Computed values

Formula & Symmetry & expt. & Functional & Result \\
\hline
RbCu$_{2}$ICl$_{2}$ & #11 & - & r²SCAN+SOC & SOC-induced valence-band spin splitting 0.00 meV; k-linear spin-splitting coefficient of the valence band 0.00 eV Å; conduction-band spin splitting 0.00 meV; spin-splitting parameter α of the conduction band 0.00 eV Å \\
niobium nitride Nb$_{2}$N$_{3}$ & #62 & bulk modulus = 300 GPa (compression in a diamond anvil cell) & r2SCAN & compression modulus 327 GPa \\
Pb$_{2}$IBrF$_{2}$ & #99 & - & r²SCAN+rVV10 & volume 24.0 Å³/atom \\
Y$_{2}$Au$_{2}$GeSi & #187 & - & r2SCAN & Y-4d N(E$_{F}$) per eV per Y atom 0.74; Au-5d N(E$_{F}$) per eV per Au atom 0.045; Ge-4s N(E$_{F}$) per eV per Ge atom 0.007; Ge-4p N(E$_{F}$) per eV per Ge atom 0.15; Si-3p N(E$_{F}$) per eV per Si atom 0.13 \\